formula & symmetry & case & experiment & method & remark & result \\
\hline
As1 Ca1 Mn1 & P4/nmm & - & - & HSE06+D3(BJ) & doubtful & V/N 20 A^3/atom \\
rutile GeO2 & P42/mnm & +6.75% shear strain between [001] and [110] & - & HSE06 hybrid DFT & - & avg. NN distance r$_{NN}$ 1.850 angstrom; distance from oxygen to the closest atom in its first coordination shell 1.826 angstrom; maximum distance from O to its first-shell neighbors 1.922 angstrom \\
Ta3VCr8 & P-4m2 & - & - & PET-OMat-S (machine-learned potential) & - & lowest zone-centre optic mode frequency (negative when imaginary) 108.7 cm^-1 \\
Ag1 Cu1 Ge1 S2 Te1 & Cm & - & - & PET-MAD-S 1.6 (machine-learned potential) & - & ΔE$_f$ -0.3 eV atom⁻¹ \\
Ga2 S1 Te2 & Cc & - & - & WC & - & CBM effective mass 0.23 m_0 \\
ordered Rb$_2$S$_{0.5}$Se$_{0.5}$ & P4/mmm & +1% biaxial strain in the (001) plane, other dimensions held & - & GAM & - & calculated minimum direct energy gap 1.537 eV \\
Fe7 Ga1 & I4/mmm & - & - & MACE-MPA-0 (machine-learned potential) & - & ΔE$_f$ -0.1 eV atom⁻¹ \\
As3 In4 N1 & Pmm2 & - & - & r2SCAN+D3(BJ)-ATM & - & near-Fermi-level density of states (DOS, window half-width ≈ 0.4 eV) 0.045 states/eV per atom \\
Ga1 In1 O4 Zn1 & R3m & - & - & PET-OMat-S (machine-learned potential) & - & orientation-averaged phonon thermal conductivity at 300 K 15.79 W m-1 K-1; lattice thermal conductivity perpendicular to the c axis at 300 K 18.79 W m-1 K-1; c-axis lattice thermal conductivity at 300 K 9.811 W m-1 K-1; directionally averaged lattice thermal conductivity at 300 K without isotope scattering 16.14 W m-1 K-1 \\
Ni1 Ta1 & P4/mmm & - & - & HSE06 hybrid DFT & - & ΔE$_f$ -0.1 eV atom⁻¹ \\
ordered Ba$_{0.5}$Ca$_{0.5}$PtN & P$\bar{4}$m2 & - & - & MS-PBEl & - & ΔE$_f$ -0.6 eV atom⁻¹ \\
Ca1 O3 Zr1 & R$\bar{3}$c & - & - & r2SCAN+D3(BJ) & - & CBM effective mass 0.73 m_0 \\
rock-salt SnTe & Fm-3m & +1% uniaxial strain along [110] & unstrained SnTe (Fm-3m): volume 31.55 Å³/atom (diffraction) & BEEF-vdW & - & V/N 34 A^3/atom \\
C2 Zr3 & P$\bar{3}$m1 & -1.5% biaxial strain in the (11-20) plane & - & HSE06 hybrid DFT & without LO-TO splitting & top zone-centre optical mode 596 cm^-1 \\
Br1 Cl1 Sr1 & R$\bar{3}$m & +0.5% biaxial strain in the (11-20) plane & - & DFT (PBEsol) & - & strain energy E$_s$ 0.210 meV per atom; mean in-plane stress (negative in compression) 0.222 GPa \\
Be4 Cd1 S2 Se3 & Imm2 & +3% uniaxial strain along [010], other dimensions held & - & SCAN+rVV10 & - & strain energy E$_s$ 6.644 meV per atom; tension-positive uniaxial stress 4.017 GPa \\